{"compound": "layered LCO", "space_group": "R-3m, no. 166", "system": "element: Li", "measured": "highest zone-centre phonon 595 cm⁻¹ (rhombohedral layered, Raman spectroscopy)", "method": "PBEsol, harmonic", "minimum PBEsol ω_opt at Γ (< 0 if imaginary) [cm^-1]": 240, "ω_max(Γ) (PBEsol, no NAC) [cm^-1]": 585, "minimum phonon wavenumber over wave vectors that double the unit cell (DFT-PBEsol, negative when imaginary) [cm^-1]": 84, "largest imaginary phonon frequency from PBEsol (shown as negative, 0 if none) [cm^-1]": 0, "upper edge of the PBEsol phonon spectrum [cm^-1]": 624, "average phonon wavenumber in GGA-PBEsol [cm^-1]": 410}
{"compound": "CaAl2ThO6", "space_group": "Pmn2_1, no. 31", "method": "PBEsol, harmonic", "minimum PBEsol ω_opt at Γ (< 0 if imaginary) [cm^-1]": 85, "ω_max(Γ) (PBEsol, no NAC) [cm^-1]": 738, "minimum phonon wavenumber over wave vectors that double the unit cell (DFT-PBEsol, negative when imaginary) [cm^-1]": 74, "largest imaginary phonon frequency from PBEsol (shown as negative, 0 if none) [cm^-1]": 0, "upper edge of the PBEsol phonon spectrum [cm^-1]": 746, "average phonon wavenumber in GGA-PBEsol [cm^-1]": 383}
{"compound": "NaSbN2", "space_group": "R-3m, no. 166", "system": "element: Sb", "method": "PBEsol, harmonic", "minimum PBEsol ω_opt at Γ (< 0 if imaginary) [cm^-1]": 135, "ω_max(Γ) (PBEsol, no NAC) [cm^-1]": 564, "minimum phonon wavenumber over wave vectors that double the unit cell (DFT-PBEsol, negative when imaginary) [cm^-1]": 53, "largest imaginary phonon frequency from PBEsol (shown as negative, 0 if none) [cm^-1]": 0, "upper edge of the PBEsol phonon spectrum [cm^-1]": 633, "average phonon wavenumber in GGA-PBEsol [cm^-1]": 341}
{"compound": "YIr3GaSi", "space_group": "P-6m2, no. 187", "system": "element: Y", "method": "PBEsol, harmonic", "minimum PBEsol ω_opt at Γ (< 0 if imaginary) [cm^-1]": 41, "ω_max(Γ) (PBEsol, no NAC) [cm^-1]": 425, "minimum phonon wavenumber over wave vectors that double the unit cell (DFT-PBEsol, negative when imaginary) [cm^-1]": -49, "largest imaginary phonon frequency from PBEsol (shown as negative, 0 if none) [cm^-1]": -49, "upper edge of the PBEsol phonon spectrum [cm^-1]": 443}
{"compound": "LaNiGe", "space_group": "P6_3/mmc, no. 194", "method": "PBEsol, harmonic", "minimum PBEsol ω_opt at Γ (< 0 if imaginary) [cm^-1]": 75, "ω_max(Γ) (PBEsol, no NAC) [cm^-1]": 243, "minimum phonon wavenumber over wave vectors that double the unit cell (DFT-PBEsol, negative when imaginary) [cm^-1]": 42, "largest imaginary phonon frequency from PBEsol (shown as negative, 0 if none) [cm^-1]": 0, "upper edge of the PBEsol phonon spectrum [cm^-1]": 246, "average phonon wavenumber in GGA-PBEsol [cm^-1]": 131}
{"compound": "Rh2CdH2", "space_group": "I4/mmm, no. 139", "system": "element: H", "method": "PBEsol, harmonic", "minimum PBEsol ω_opt at Γ (< 0 if imaginary) [cm^-1]": -247, "ω_max(Γ) (PBEsol, no NAC) [cm^-1]": 915, "minimum phonon wavenumber over wave vectors that double the unit cell (DFT-PBEsol, negative when imaginary) [cm^-1]": -275, "largest imaginary phonon frequency from PBEsol (shown as negative, 0 if none) [cm^-1]": -281, "upper edge of the PBEsol phonon spectrum [cm^-1]": 952}
{"compound": "CaAl2Ge2", "space_group": "P-3m1, no. 164", "system": "element: Ge", "method": "PBEsol, harmonic", "minimum PBEsol ω_opt at Γ (< 0 if imaginary) [cm^-1]": 89, "ω_max(Γ) (PBEsol, no NAC) [cm^-1]": 311, "minimum phonon wavenumber over wave vectors that double the unit cell (DFT-PBEsol, negative when imaginary) [cm^-1]": 61, "largest imaginary phonon frequency from PBEsol (shown as negative, 0 if none) [cm^-1]": 0, "upper edge of the PBEsol phonon spectrum [cm^-1]": 335, "average phonon wavenumber in GGA-PBEsol [cm^-1]": 196}
{"compound": "Hf2TaGe2", "space_group": "P4/mbm, no. 127", "system": "element: Ge", "method": "PBEsol, harmonic", "minimum PBEsol ω_opt at Γ (< 0 if imaginary) [cm^-1]": 87, "ω_max(Γ) (PBEsol, no NAC) [cm^-1]": 278, "minimum phonon wavenumber over wave vectors that double the unit cell (DFT-PBEsol, negative when imaginary) [cm^-1]": 62, "largest imaginary phonon frequency from PBEsol (shown as negative, 0 if none) [cm^-1]": 0, "upper edge of the PBEsol phonon spectrum [cm^-1]": 283, "average phonon wavenumber in GGA-PBEsol [cm^-1]": 163}